DFT results

- AgCu7O4 (P2/m): WC formation enthalpy -0.37 eV atom⁻¹
- tetragonal ordered Al₀.₅Ga₀.₅Sb (P4̄m2, tetragonal): DFT (PBEsol) crystal density 4.901 g/cm3, average nearest-neighbor distance ⟨dNN⟩ 2.653 Å, a-axis length 4.337 Å, lattice constant c 6.127 Å, avg. NN distance at the Sb site (4 neighbors) 2.655 Å
- CuPt-ordered GaP₀.₅As₀.₅: DFT (PBEsol) (remark: without LO-TO splitting) highest Γ-point phonon frequency 350 cm-1
- CsCl-type potassium bromide: DFT (PBEsol) cell volume per atom 30.5 Å³/atom [experimental value: KBr (Fm-3m): volume = 35.94 Å³/atom (diffraction)]
- orthorhombic PdPtSi (Amm2, orthorhombic), (001) in-plane biaxial strain of +1.6%: DFT (PBEsol) cell volume per atom 14.3 Å³/atom
- L12 Pd₃La, (001) in-plane biaxial strain of -2%: DFT (PBE) (remark: doubtful) density of states N(E) averaged over approximately EF ± 0.2 eV 0.252 states/eV per atom
- hexagonal tungsten phosphide (P6̄m2, hexagonal): rVV10 density of states N(E) averaged over approximately EF ± 0.2 eV 0.418 states/eV per atom, average Fermi velocity 6.326 10⁵ m/s
- monoclinic GaAlO3 (C2/m): PBE0@PBE calculated VBM–CBM gap 5.89 eV [experimental value: GaAlO3 (alloy, R-3c): band gap = 6.45 eV (film, XPS energy-loss onset)]
- rhombohedral ordered Ge₀.₇Si₀.₃ (R3m, rhombohedral): DFT (PBE) (remark: doubtful) electron effective mass 0.14 m_0
- orthorhombic nickel germanide (Pnma, orthorhombic), (001) in-plane biaxial strain of +2%: PET-MAD-S 1.6 (machine-learned potential) ΔE vs. the undeformed cell 6.080 meV atom⁻¹, average in-plane stress (tensile positive) 3.414 GPa
- tetragonal barium aluminum tantalate (P4/mmm, tetragonal), +3.6% [100]/[001] shear strain: DFT (r2SCAN) (remark: doubtful) hole effective mass (harmonic mean over directions) 1.531 m_0
- monoclinic InAlGaB₅N₈ (Pm, monoclinic), (001) in-plane biaxial strain of -2.25%, no out-of-plane cell relaxation: PET-OMAD-S (machine-learned potential) ΔE vs. the undeformed cell 15.30 meV atom⁻¹, average in-plane stress (tensile positive) -14.15 GPa
- orthorhombic ZnCdSSe (Pmm2, orthorhombic), (001) in-plane biaxial strain of -0.8%: DFT (PBE) cell volume per atom 24.6 Å³/atom
- ZrVN2 (R-3m): PET-OMAD-S (machine-learned potential) C44 181.8 GPa, Voigt-Reuss-Hill Poisson ratio ν_VRH 0.292, aggregate compressional wave velocity VP 7.966 km s⁻¹, transverse elastic wave velocity in the polycrystal 4.321 km s⁻¹, θD from the mean sound velocity 664.6 K
- tetragonal BiNaRb₂Cl₆ (P4/mmm, tetragonal): DFT (PBE) crystal density 2.996 g/cm3, average nearest-neighbor distance ⟨dNN⟩ 2.850 Å, a-axis length 5.468 Å, lattice constant c 11.41 Å, avg. NN distance at the Na site (6 neighbors) 2.834 Å
- Al2B3N3P2 (Cm), at 20 GPa: DFT (LDA) (remark: doubtful) electron effective mass 0.47 m_0